PBEsol run on InGaO3 in R32, rhombohedral, Ga-site Si (Si_Ga), 1 of 8 replaced finished: unit-cell edge length a = 5.287 Å, c-axis lattice parameter = 13.87 Å, average bond length at the dopant site (6 nearest neighbors) = 1.853 Å, relative change in volume per atom = -0.178 %
PBE0@PBE run on HfS3 in P2_1/m, monoclinic, 2D form, 1 monolayer finished: calculated band gap = 2.7 eV; vs measured: bulk HfS3 (P21/m): band gap = 1.95 eV
MS2 run on ordered Ga0.5Al0.5Te in P3m1, trigonal, 2D form, 2 layers thick finished: VBM depth below vacuum = 5.5 eV
Stillinger-Weber (force field) run on HgZn2S2Se in Imm2, orthorhombic finished: atomic volume = 23 A^3/atom
PBEsol run on α-quartz SiO2 (0001) surface in P3_221, trigonal, 5.5-Å-thick slab finished: VBM depth below vacuum = 8.3 eV; vs measured: SiO2 (amorphous): ionisation energy = 9.4 eV
rev-vdW-DF2 run on Ge2C3 in R3m, sheet, 1 layer (remark: doubtful) finished: cleavage energy = 0.5 J/m^2
rev-vdW-DF2 run on WSSe in Cm, monoclinic, 2D form, 1 monolayer finished: cleavage energy = 0.4 J/m^2
PBEsol run on LuOs3B2 in P6/mmm, hexagonal, Os-site Pt (Pt_Os), 1 of 18 replaced finished: substitution energy = -0.8 eV
PET-MAD-S 1.6 (machine-learned potential) run on CaCuP in P63/mmc, neutral Ca vacancy, 24-atom cell, from the pure elements finished: energy of formation = 3.8 eV
PBE run on δ′-Ti2N, neutral interstitial O atom (O_i), supercell size: 30 atoms finished: mean density of states in a window of roughly ±0.4 eV centred on E_F = 0.479 states/eV per atom
PET-OMAD-S (machine-learned potential) run on Ga4As3N in P-43m, cubic finished: shear modulus (VRH average) = 45.58 GPa, Young's modulus (Voigt–Reuss–Hill average) = 115.4 GPa, enthalpy of mixing ΔH_mix from the F-43m end members GaAs and GaN = 176.3 meV atom⁻¹
LDA run on NiSb2O4 in P4_2/mbc, tetragonal, neutral O self-interstitial (O_i), supercell size: 28 atoms (remark: not the ground state) finished: net spin magnetization integrated over the cell = 8 μ_B, highest spin moment of any atom = 1.529 μ_B
PBEsol run on Co2NiSi6 (100) surface in Immm, orthorhombic, 3.8-Å-thick slab finished: workfunction = 4.8 eV
r²SCAN run on BeAl2O4 in P21/m finished: directionally averaged hole effective mass (harmonic mean) = 2.325 m0
PBEsol run on ordered Zn0.5Hg0.5Te in P-4m2, tetragonal finished: atomic volume = 31 A^3/atom
PBEsol run on Al3InP2Sb2 in Fmm2, orthorhombic finished: ρ_calc = 4.047 g/cm^3, mean distance to the closest neighbouring atom = 2.489 Å, unit-cell edge length a = 8.314 Å, lattice parameter b = 8.372 Å, c-axis lattice parameter = 11.82 Å, average distance d_avg from In to the 4 nearest atoms = 2.676 Å
LDA run on body-centered cubic Nb (001) surface, 9.8-Å-thick slab finished: γ_surf = 2.7 J/m^2; vs measured: Nb (Im-3m): mean surface energy = 2.1 J/m² (high temperature, near melting point)
r²SCAN run on rocksalt HfC (110) surface in Fm-3m, cubic, 4.9-Å-thick slab finished: workfunction = 3.7 eV; vs measured: HfC (Fm-3m): work function = 3.4 eV
r²SCAN+rVV10 run on ordered W0.5Mo0.5S2 in Cm, monoclinic finished: calculated band gap = 0.9 eV; vs measured: W0.5Mo0.5S2 (alloy, P63/mmc): band gap = 1.4 eV (photoluminescence at ambient conditions)
PBE+D3(BJ) run on BiSbTe3 in R-3m, rhombohedral, 2D form, 1 monolayer finished: E_vac − E_CBM = 4.2 eV
PBE+D3(BJ) run on Sb2S3 in Pnma, sheet, 1 layer finished: VBM depth below vacuum = 5.4 eV
GFN1-xTB (tight binding) run on Ga5AlP5As in Pm, monoclinic finished: bulk modulus = 67 GPa
LDA run on rhombohedral BiI3 in R-3, rhombohedral, 2D form, 1 monolayer finished: VBM depth below vacuum = 6.7 eV; vs measured: BiI3 (R-3): ionisation energy = 6 eV (film, ultraviolet photoelectron spectroscopy)
PBE run on PdAs2 (001) surface in Pa-3, cubic, 9.1-Å-thick slab finished: γ_surf = 0.7 J/m^2